ordered Ge1.5Si1.5N4 in P-6, #174, O dopant on a N site (next to 3 Ge), 6.25% O substitution by GGA-PBE (remark: doubtful) => total magnetic moment per cell 0.333 Bohr magnetons, largest local spin magnetic moment μ_spin 0.035 Bohr magnetons
ScBiAl2O6 (scandium bismuth aluminum oxide) in R3, #146 by WC => computed largest energy gap near the Fermi level 2.938 eV, computed highest occupied to lowest unoccupied eigenvalue gap 2.938 eV
BaSnPCl in R3m, #160, nanosheet, 4 ML by rev-vdW-DF2 => average distance from each atom to its closest neighbor 2.920 Å, out-of-plane distance between the outermost atoms 28.82 Å, mean layer spacing 7.915 Å
AgGaSeTe in P3m1, (11-20) surface, 7.7 Å film by LDA (remark: doubtful: it includes the strain energy of another functional's geometry) => surface formation energy -0.03 J/m^2
W-Mo compound WMo2 in Cmcm, #63, (001) slab, 8.9 Å thick film by GGA-PBEsol => work function 4.79 eV
HfGeO4 (hafnium germanate) in Cmmm, #65, (100) slab, 13.0 Å thick film by HSE06@PBE => computed lowest direct bandgap 2.843 eV
HfTaNbC3 (hafnium tantalum niobium carbide) in P3m1, #156, vanadium dopant on a Ta site, 1 out of 4 by optB88-vdW => D(E) averaged from about 0.4 eV below to about 0.4 eV above E_F 0.321 states/eV per atom
VMoN2 in P-3m1, neutral V-on-Mo antisite, 36-atom cell by GGA-PBE => average outward movement of the atoms coordinating the defect site -0.036 Å, largest displacement magnitude among host-lattice atoms 0.037 Å
Li4Ge2Se5S in P1, #1 by GGA-PBEsol (remark: doubtful: it includes the strain energy of another functional's geometry) => mixing enthalpy with respect to Cc Li2GeS3 and Cc Li2GeSe3 10.06 meV per atom
ordered In0.5Al0.5P in I-4m2, #119 by r²SCAN0 => computed largest energy gap near the Fermi level 2.819 eV, computed highest occupied to lowest unoccupied eigenvalue gap 2.819 eV; vs lab value: In0.5Al0.5P (zincblende random alloy, F-43m): smallest direct gap 2.6 eV (film, low-temperature optical absorption)
HfPbGeSiO8 in P-1, #2 by SevenNet-0 (machine-learned potential) => atomic volume 11.1 Å3/atom
MgGeN2 in R3m, neutral N vacancy (next to 3 Ge and 1 Mg), 28-atom cell by r²SCAN => average outward movement of the atoms coordinating the defect site -0.002 Å, largest displacement magnitude among host-lattice atoms 0.054 Å